Computed values

Crystal, Space group, Case, experimental value, Theory, Remark, Result
Ga3PAsSb, Imm2, "Vac_Ga^{0} center (next to 2 As and 2 P), 30-atom cell, from the pure elements", -, PBEsol, -, formation enthalpy 3.1 eV
In3Ni2, P-3m1, "(0001) surface plane, 5.3 Å film", -, PW91, -, DOS near EF (about ±0.2 eV) 0.678 states/eV per atom
antiferrodistortive TiSrO3, -, -, volume 11.84 Å³/atom (diffraction), PBE, -, V/N 12 Å3/atom
baddeleyite-type HfO2, -, "(010) surface plane, 10.3 Å film", HfO2 (phase not stated): electron affinity 2.5 eV, PBE, doubtful: the cell's symmetry or starting geometry may have kept it from a lower structure, CBM depth below vacuum 1.8 eV
HfZrO4, I41/a, "(110) surface, 5.4 Å film", -, PBEsol, -, mean nearest-neighbour (NN) spacing 2.054 Å; slab thickness d between the centres of the outermost atoms 4.633 Å; min. internuclear distance 1.958 Å
ReMo2WS8, Pmm2, "W_i^{0} center, 24-atom cell", -, LDA, "doubtful: the cells may differ in a second way, such as a distortion that only some of them made, so their differences needn't come from the stated change", DOS near EF (about ±0.4 eV) 0.240 states/eV per atom
NbC, P63/mmc, -, NbC (Fm-3m): volume 11.16 Å³/atom (diffraction), MEAM (force field), -, V/N 12 Å3/atom
BiSbSe3, R3m, "nanosheet, 1 layer", -, HSE06@PBE, -, computed min. direct gap 1.474 eV
FeSi-type AlPt, -, "Vac_Pt^{0} center, 32-atom cell", -, SCAN, doubtful, DOS near EF (about ±0.4 eV) 0.185 states/eV per atom
Y5LaO9, Cm, "Sr_Y center (site 3 of 5), 20% Sr", -, vdW-DF2, "doubtful: a missing or small moment may come from starting with too little spin, or none", M_tot per cell 0.000 μ_B; largest atomic spin magnetic moment 0.000 μ_B
TaHfN2, P-6m2, "N_i^{0} center, 36-atom cell, from the pure elements", -, PET-OMAD-S (machine-learned potential), -, formation enthalpy 3.6 eV
ordered Ru2As0.5P0.5, P4mm, "Ge_As center, 1 in 4", -, PET-OMAD-S (machine-learned potential), -, ΔE_sub -0.1 eV
NbCrN, P4/nmm, under -1.2% of biaxial strain in the (001) plane, -, PBEsol, -, DOS near EF (about ±0.4 eV) 0.374 states/eV per atom
TiZrSr2O6, I4/m, -, -, MACE-MPA-0 (machine-learned potential), -, V/N 13 Å3/atom
laitakarite (Bi4Se3), -, "Vac_Bi^{0} center (next to 6 Se), 28-atom cell", -, HSE03, -, computed largest energy gap near the Fermi level 0.383 eV; computed occupied-unoccupied gap 0.000 eV
InN, F-43m, -, InN (P63mc): volume 15.39 Å³/atom (diffraction), PBE+D3(BJ), -, V/N 16 Å3/atom
ZrNbN2, P-6m2, "C substituting for N, 1 in 18", -, MACE-MPA-0 (machine-learned potential), -, ΔE_sub 1.5 eV
AlGaNAs, P3m1, "Ga_Al^{0} center (4-fold site), 32-atom cell, from the pure elements", -, LDA, doubtful: it includes the strain energy of another functional's geometry, formation enthalpy 0.3 eV
Zr2GeSi3N8, Pm, -, -, PBEsol, -, density 4.203 g/cc; mean nearest-neighbour (NN) spacing 1.799 Å; cell parameter a 8.001 Å; b-axis length 3.083 Å; unit cell dimension c 8.021 Å; interaxial angle β in the conventional cell 115.7 degrees
RuScP, P-62m, "S_P center (next to 6 Ru and 3 Sc), 16.7% S", -, WC, -, DOS near EF (about ±0.4 eV) 0.437 states/eV per atom
MnMgK2F6, C2/m, -, -, PBE, -, cell parameter a 11.33 Å; b-axis length 3.227 Å; unit cell dimension c 7.893 Å; density 3.122 g/cc; mean nearest-neighbour (NN) spacing 2.203 Å; interaxial angle β in the conventional cell 90.13 degrees
Mn2V2O7, C2/m, -, volume 12.85 Å³/atom (diffraction), PET-OMat-S (machine-learned potential), -, V/N 13 Å3/atom
Ga2Ca, P6_3/mmc, "(10-10) surface plane, 3.8 Å film", -, LDA, doubtful: it includes the strain energy of another functional's geometry, specific surface energy 1.2 J m-2
Li9Al4, P-1, "(110) surface, 8.7 Å film", -, PBE, -, DOS near EF (about ±0.2 eV) 0.436 states/eV per atom